First-principles data

MN15 predicts that Al2InB2As5 (space group P1) (P1 site ordering, fraction of unlike pairs = 50%) has a calculated band-gap energy of 2.40 eV.
MS-PBEl predicts that BiCu3 (space group Pmmn) (in the Cu3Sn lattice) has a calculated band-gap energy of 0.00 eV.
optB88-vdW gives Sn4H8N2S2 (space group C2/c) a calculated band-gap energy of 1.52 eV.
B3LYP gives C2I6Se (space group P21/m) (at p = 3 GPa) (remark: doubtful) a calculated band-gap energy of 0.73 eV.
Experimentally, unstrained TiO2 (anatase, I41/amd) has a band gap of 3.2 eV. r²SCAN gives anatase titanium dioxide (under biaxial strain of -3% in the (001) plane) a calculated band-gap energy of 2.83 eV.
r²SCAN predicts that SnAuNi2 (space group F-43m) has a calculated band-gap energy of 0.00 eV.
GLLB-SC predicts that MgBH5 (space group C2/c) has a calculated band-gap energy of 8.21 eV.
HSE06 gives Cd2OSe (space group P4/nmm) a calculated band-gap energy of 0.51 eV.